Simulation summary

According to DFT-r2SCAN, KBr (potassium bromide) (Fm3̄m, cubic) (at the lattice parameters of RbBr) (remark: without LO-TO splitting) has a highest zone-center phonon frequency of 80 cm-1. When KBr (Fm-3m) is measured, the highest zone-centre phonon is 115 cm⁻¹ (film, far-infrared transmission).

At the DFT-PBEsol level, Be₄TeO₇ (F4̄3m, cubic) (under 6 GPa) (remark: without LO-TO splitting) shows a highest zone-center phonon frequency of 990 cm-1.

At the DFT-PBE level, PtPdSi (P-62m) (-0.5% biaxial strain in the (0001) plane) (remark: without LO-TO splitting) shows a highest zone-center phonon frequency of 376 cm-1.

At the DFT-PBE level, tellurium-I (+0.5% equibiaxial strain in (0001)) (remark: without LO-TO splitting) shows a highest zone-center phonon frequency of 131 cm-1. As measured, unstrained Te (crystalline tellurium, P3121) has a highest zone-centre phonon of 142 cm⁻¹ (Raman scattering).

At the GFN1-xTB (tight binding) level, MoW₂S₆ (P3m1, trigonal) (-1.5% equibiaxial strain in (0001)) (remark: doubtful: it relaxed to a cell whose proportions differ from the given one's by over 8%; without LO-TO splitting) shows a highest zone-center phonon frequency of 457 cm-1.

According to MACE-MPA-0 (machine-learned potential), a sheet of NbReS4 (remark: without LO-TO splitting) has a highest zone-center phonon frequency of 365 cm-1.

According to EAM (force field), PtAl₂ (platinum dialuminide) (I4/mmm, tetragonal) (remark: without LO-TO splitting) has a highest zone-center phonon frequency of 286 cm-1.

At the MACE-MPA-0 (machine-learned potential) level, Pd3CoSe2Te2 (P3m1) (remark: without LO-TO splitting) shows a highest zone-center phonon frequency of 173 cm-1.

According to PET-OMat-S (machine-learned potential), a sheet of MoS2 (-1.2% biaxial strain in its plane) (remark: without LO-TO splitting) has a highest zone-center phonon frequency of 465 cm-1.

According to DFT-PBE, MgGeN₂ (magnesium germanium nitride) (R3m, rhombohedral) (under 10 GPa) (remark: without LO-TO splitting) has a highest zone-center phonon frequency of 841 cm-1.

According to RPBE, TiTaSi₂ (Cmmm, orthorhombic) (remark: without LO-TO splitting) has a highest zone-center phonon frequency of 369 cm-1.

At the DFT-r2SCAN level, CdZnSeTe (R3m) (remark: without LO-TO splitting) shows a highest zone-center phonon frequency of 204 cm-1.

At the SevenNet-0 (machine-learned potential) level, MnVP2 (P-3m1) (remark: doubtful: it relaxed to a cell whose proportions differ from the given one's by over 8%; without LO-TO splitting) shows a highest zone-center phonon frequency of 368 cm-1.

According to DFT-PBE, Al₂BiLaO₆ (P4/mmm, tetragonal) (remark: without LO-TO splitting) has a highest zone-center phonon frequency of 669 cm-1.

At the PET-MAD-S 1.6 (machine-learned potential) level, WSn₂O₅ (C2/m, monoclinic) (remark: without LO-TO splitting) shows a highest zone-center phonon frequency of 927 cm-1.

At the PBE+D3(BJ) level, Hg2AsCl (P3m1) (remark: without LO-TO splitting) shows a highest zone-center phonon frequency of 185 cm-1.

At the DFT-PBE level, a free-standing 2D crystal of AlHO₂ (remark: doubtful; without LO-TO splitting) shows a highest zone-center phonon frequency of 1557 cm-1.

At the DFT-PBE level, 2H delafossite copper(I) gallium oxide (remark: without LO-TO splitting) shows a highest zone-center phonon frequency of 717 cm-1. In experiments on CuGaO2 (rhombohedral delafossite, R-3m), the highest zone-centre phonon is 729 cm⁻¹ (Raman spectroscopy).

At the PET-OMat-S (machine-learned potential) level, MgZn4S5 (R3m) (remark: without LO-TO splitting) shows a highest zone-center phonon frequency of 383 cm-1.

According to DFT-r2SCAN, SrGe2Si2 (P-3m1) (remark: without LO-TO splitting) has a highest zone-center phonon frequency of 330 cm-1.

According to PET-MAD-S 1.6 (machine-learned potential), K₅PS₄Cl₂ (Amm2, orthorhombic) (remark: without LO-TO splitting) has a highest zone-center phonon frequency of 532 cm-1.

According to DFT-PBEsol, PbSi₅C₆ (P31m, trigonal) (remark: without LO-TO splitting) has a highest zone-center phonon frequency of 877 cm-1.

At the DFT-PBEsol level, ZnMgO₂ (R3̄m, rhombohedral) (under uniaxial strain of -2.4% in the [11̄00] direction, other dimensions fixed) (remark: without LO-TO splitting) shows a highest zone-center phonon frequency of 553 cm-1.

At the PET-OMAD-S (machine-learned potential) level, Pb₃NaCs₂I₉ (P3̄m1, trigonal) (remark: without LO-TO splitting) shows a highest zone-center phonon frequency of 126 cm-1.

According to Tersoff (force field), 2H-SiGe (under uniaxial strain of -2.4% in the [0001] direction) (remark: without LO-TO splitting) has a highest zone-center phonon frequency of 463 cm-1. Experiment gives Si0.5Ge0.5 (diamond-type random alloy, Fd-3m) a highest zone-centre phonon of 490 cm⁻¹ (film, 300 K, Raman scattering).

According to DFT-PBE, K₂Te (dipotassium telluride) (Fm3̄m, cubic) (remark: without LO-TO splitting) has a highest zone-center phonon frequency of 108 cm-1.

According to PET-MAD-S 1.6 (machine-learned potential), Zn₆SeTe₅ (Cm, monoclinic) (remark: without LO-TO splitting) has a highest zone-center phonon frequency of 200 cm-1.

According to PET-OMat-S (machine-learned potential), NiTiSi₂ (P4/mmm, tetragonal) (-1.5% equibiaxial strain in (001)) (remark: without LO-TO splitting) has a highest zone-center phonon frequency of 395 cm-1.

According to MACE-MPA-0 (machine-learned potential), ZrSiO₄ (zirconium orthosilicate) (C2/m, monoclinic) (remark: without LO-TO splitting) has a highest zone-center phonon frequency of 1004 cm-1. When ZrSiO4 (zircon, tetragonal, I41/amd) is measured, the highest zone-centre phonon is 1008 cm⁻¹ (Raman spectroscopy).

At the MACE-MPA-0 (machine-learned potential) level, In₄YN₅ (C2/m, monoclinic) (remark: without LO-TO splitting) shows a highest zone-center phonon frequency of 505 cm-1.

At the DFT-PBEsol level, W₂Ta (I4/mmm, tetragonal) (remark: without LO-TO splitting) shows a highest zone-center phonon frequency of 210 cm-1.

At the rVV10 level, ZnPbTe₂ (P3m1, trigonal) (remark: without LO-TO splitting) shows a highest zone-center phonon frequency of 165 cm-1.